First-principles data

Crystal & Symmetry & System & experiment & Functional & Remark & Result \\
\hline
Cd$_2$Zn$_5$Te$_7$ & R3m, no. 160 & - & - & r²SCAN & - & theoretical direct gap E$_g$,dir 1.367 eV \\
Pd7Sb & Fm-3m & - & - & GGA-PBEsol & - & DOS near E$_F$ (about ±0.2 eV) 1.187 states/eV per atom; Hill-averaged shear modulus G$_H$ 44.32 GPa; E$_{VRH}$ 123.5 GPa; elastic tensor component C$_{11}$ 222.6 GPa; elastic tensor component C$_{12}$ 177.6 GPa; elastic tensor component C$_{44}$ 69.60 GPa \\
NbMoPt$_6$ & P4/mmm, no. 123 & - & - & GGA-PBEsol & - & density 18.46 g/cm3; ⟨d$_{NN}$⟩ 2.782 Å; lattice constant a 3.941 Å; c-axis length 7.871 Å; mean bond length between the Mo site and its 12 nearest neighbours 2.788 Å \\
HfRh$_3$B & Pm$\bar{3}$m, no. 221 & cell parameters taken from LaRh$_3$B & - & CHGNet 0.3.0 (machine-learned potential) & - & elastic tensor component C$_{11}$ 186.8 GPa; elastic tensor component C$_{12}$ 126.9 GPa; elastic tensor component C$_{44}$ -2.51 GPa \\
KAgHgS$_2$ & C2/m, no. 12 & +3% biaxial strain parallel to (010) & - & r²SCAN & - & cell volume per atom 28.2 Å³ per atom \\
AlBN2 & R3m & on the lattice of GaBN2 & - & QSGW & - & theoretical band gap E$_g$ 5.31 eV \\
scheelite-type scandium vanadate & I4$_1$/a, no. 88 & -0.5% biaxial strain parallel to (001) & - & SevenNet-l3i5 (machine-learned potential) & - & elastic strain energy 0.521 meV per atom; mean in-plane stress σ$_∥$ (positive = tensile) -1.559 GPa \\
Cr$_6$GaGe & Pm$\bar{3}$, no. 200 & -1.2% biaxial strain parallel to (001) & - & r2SCAN-L & - & theoretical band gap E$_g$ 0.00 eV \\
ZrFeCo$_4$ & F$\bar{4}$3m, no. 216 & -3.6% biaxial strain parallel to (001) & - & GGA-PBEsol & - & DOS near E$_F$ (about ±0.2 eV) 1.116 states/eV per atom; spin polarization near the Fermi level -60.56 %; maximum site-projected spin moment 2.720 μB; magnetocrystalline anisotropy energy (positive for an easy axis) 0.079 meV per atom; uniaxial magnetocrystalline anisotropy constant K$_u$ (positive for easy axis) 1.069 MJ/m³; orbital magnetic moment of the most magnetic element 0.079 μB \\
Pt$_4$Zn$_3$Al & I4/mmm, no. 139 & - & - & GGA-PBEsol & - & formation energy per atom -0.70 eV atom⁻¹ \\
Zn$_3$SeTe$_2$ & C222, no. 21 & - & - & HSE & - & cell volume per atom 24.3 Å³ per atom \\
LaY$_4$AlO$_9$ & Cm, no. 8 & - & - & ωB97X & - & theoretical direct gap E$_g$,dir 10.37 eV \\
IrCo$_2$ & Fd$\bar{3}$m, no. 227 & - & - & HSE & doubtful: it includes the strain energy of another functional's geometry & formation energy per atom -0.12 eV atom⁻¹ \\
ruthenium(III) iodide (RuI$_3$) & P6$_3$/mcm, no. 193 & - & - & SCAN & - & DOS near E$_F$ (about ±0.2 eV) 0.979 states/eV per atom \\
CdSnMg$_2$Te$_4$ & I$\bar{4}$, no. 82 & - & - & LDA & - & harmonic average of the effective mass of holes over crystal directions 0.522 m_e \\
TiFe$_5$ & F$\bar{4}$3m, no. 216 & - & - & GGA-PBEsol & - & softest optical mode frequency at q = 0 (negative if unstable) 165.2 cm^-1 \\
In$_3$Al$_2$BAs$_6$ & P3m1, no. 156 & - & - & r²SCAN & - & formation energy per atom -0.24 eV atom⁻¹ \\
C2Cl3N & P21/c & at 1.5 GPa & - & HSE06+D3(BJ) & - & theoretical direct gap E$_g$,dir 5.883 eV \\
CoPt$_2$Cu$_3$ & Pmmm, no. 47 & +1% biaxial strain parallel to (001) & - & r2SCAN-L & - & DOS near E$_F$ (about ±0.2 eV) 0.568 states/eV per atom; spin polarization near the Fermi level -36.61 %; maximum site-projected spin moment 1.937 μB \\
MgCd$_3$Zn$_2$S$_6$ & P3m1, no. 156 & cell parameters taken from MgCd$_3$Zn$_2$Se$_6$ & - & GGA-PBEsol & - & harmonic average of the effective mass of holes over crystal directions 0.438 m_e; Hill-averaged shear modulus G$_H$ 21.05 GPa; E$_{VRH}$ 51.96 GPa; elastic tensor component C$_{11}$ 60.49 GPa; elastic tensor component C$_{12}$ 20.68 GPa \\
Nb$_2$MoVS$_8$ & Pmm2, no. 25 & - & - & r2SCAN+D3(BJ) & - & DOS near E$_F$ (about ±0.4 eV) 0.341 states/eV per atom; maximum site-projected spin moment 1.226 μB \\
C$_{10}$H$_{10}$O$_4$Te$_2$ & P$\bar{1}$, no. 2 & - & - & r2SCAN+D4+SOC & - & harmonic average of the effective mass of holes over crystal directions 1.273 m_e \\
RhNi2Cu2Al5 & P4mm & - & - & PET-OMat-S (machine-learned potential) & - & bulk modulus 146 GPa \\
CdZn$_2$O$_3$ & P3m1, no. 156 & +1.5% biaxial strain parallel to (10$\bar{1}$0) & - & r²SCAN & - & elastic strain energy 3.004 meV per atom; mean in-plane stress σ$_∥$ (positive = tensile) 2.501 GPa \\
Cu$_3$AsSe$_4$ & P$\bar{4}$3m, no. 215 & -2% [001] uniaxial strain & - & PET-OMat-S (machine-learned potential) & - & elastic strain energy 0.900 meV per atom; tension-positive uniaxial stress -0.644 GPa \\
ScPt$_2$Au & P4/mmm, no. 123 & - & - & HSE & - & theoretical band gap E$_g$ 0.00 eV \\
YB6 & Pm-3m & - & bulk modulus 165.9 GPa (cubic CaB6-type, 300 K, synchrotron X-ray diffraction in diamond anvil cell) & SevenNet-l3i5 (machine-learned potential) & - & bulk modulus 175 GPa \\
Co8Sn & I4/mmm & spins ferromagnetic & - & GGA-PBEsol & - & cell volume per atom 11.3 Å³ per atom \\
Ca$_6$Zn$_2$N & Fm$\bar{3}$m, no. 225 & - & - & BEEF-vdW & - & cell volume per atom 28.3 Å³ per atom \\
sulfur (S) & R$\bar{3}$, no. 148 & at p = 1.5 GPa & - & r2SCAN+rVV10 & doubtful & electron band mass 0.77 m_e \\
NbPdSi & Pnma, no. 62 & - & a = 6.43, b = 3.767, c = 7.444 Å (Guinier powder X-ray diffraction, on the paper's own axes) & r²SCAN & - & lattice constant a 6.464 Å; unit cell dimension b 3.752 Å; c-axis length 7.451 Å; density 8.358 g/cm3; ⟨d$_{NN}$⟩ 2.509 Å; shortest Pd–X distance (X in the first shell) 2.418 Å \\
Ni$_5$AlAs & P4/mmm, no. 123 & - & - & LDA & - & cell volume per atom 11.4 Å³ per atom \\